Calculated properties

ordered CsCo₂Se₁.₅S₀.₅ (Amm2) by PBEsol -> calculated band gap 0.00 eV
VRu (P4/mmm) by LDA (remark: without LO-TO splitting) -> top optical phonon 75 cm⁻¹
Nb₆TaZn (I4/mmm) by PBEsol -> bulk modulus 176 GPa
ScCdInO₄ (R3m) by AM05 -> volume 13.9 Å³ per atom
TiNiGe (Pnma) by r²SCAN -> bulk modulus 171 GPa
La2In3Ge (Pmm2) by PBEsol -> Drude plasma energy (mean over directions) 3.253 eV, resistivity times mean free path, ρλ (mean over directions) 22.68 10⁻¹⁶ Ω m²
Hf₃In₃Al₂ (P-62m) by PBEsol -> density of states within about 0.2 eV of the Fermi level 0.549 states/eV per atom, shear modulus (Hill average) 59.12 GPa, Young's modulus (Hill average) 148.4 GPa, elastic constant C11 152.3 GPa, elastic constant C12 64.30 GPa, elastic constant C13 77.65 GPa
BeAg₂SnTeSe₃ (P1) by HSE06 -> mean distance from Te to its nearest neighbour 2.459 Å
Ca₃YPt₄Cd₂ (C2) by PET-OMAD-S (machine-learned potential) -> transverse speed of sound in a polycrystal 1.833 km/s, elastic Debye temperature 220.2 K
alpha-TeO2 (P41212), +2.4% uniaxial strain along [100] by r²SCAN (remark: without LO-TO splitting) -> top optical phonon 779 cm⁻¹ [measured: TeO2 (P41212): highest zone-centre phonon 786 cm⁻¹ (at 85 K, by Raman scattering, on a single crystal)]
Ta₄Rh₃Au (I4/mmm) by HSE06 -> volume 15.8 Å³ per atom
Fe₃CoMn₂ (P4/mmm), 10 GPa by MEAM (force field) -> volume 11.3 Å³ per atom
SnGe5Si2 (R3m) by PET-MAD-S 1.6 (machine-learned potential) -> energy of formation 0.05 eV per atom
SrLiN (I4mm) by PBEsol (remark: doubtful) -> mean electronic relative permittivity 7.702, long-wavelength refractive index (mean over directions) 2.775
Ti2AgAl8 (P4/mmm) by r²SCAN -> density 3.852 g/cm³, mean distance to the nearest neighbour 2.721 Å, lattice constant a 3.925 Å, lattice constant c 11.74 Å, mean distance from the Ag site to its 8 nearest neighbours 2.679 Å
Ta₂Nb₄Mo₃W₃ (I4/mmm) by HSE06 -> energy of formation -0.11 eV per atom
La₂PdIrIn₄ (Amm2) by PBEsol -> volume 22.8 Å³ per atom
YHfZr2N (P4/mmm), on the lattice of ScHfZr2N by r²SCAN -> mean distance to the nearest neighbour 2.447 Å, mean distance from the Y site to its 12 nearest neighbours 3.218 Å
Na₂ZnSiTe₄ (I-4) by r²SCAN (remark: without LO-TO splitting) -> top optical phonon 353 cm⁻¹
Al2B4As3Sb3 (P3m1) by HSE06 -> energy of formation 0.03 eV per atom
BaPtCuGe₂ (I-4m2) by r²SCAN -> density of states within about 0.2 eV of the Fermi level 0.512 states/eV per atom
CuSbSn (P4/nmm) by r²SCAN -> calculated band gap 0.00 eV
Rb2MgO2 (Ibam) by r²SCAN -> hole mass (harmonic mean over directions) 2.155 m_e
Rb₂CdGeS₄ (I-4) by PBEsol -> hole mass (harmonic mean over directions) 1.010 m_e, shear modulus (Hill average) 7.63 GPa, Young's modulus (Hill average) 20.94 GPa, elastic constant C11 61.78 GPa, elastic constant C12 23.88 GPa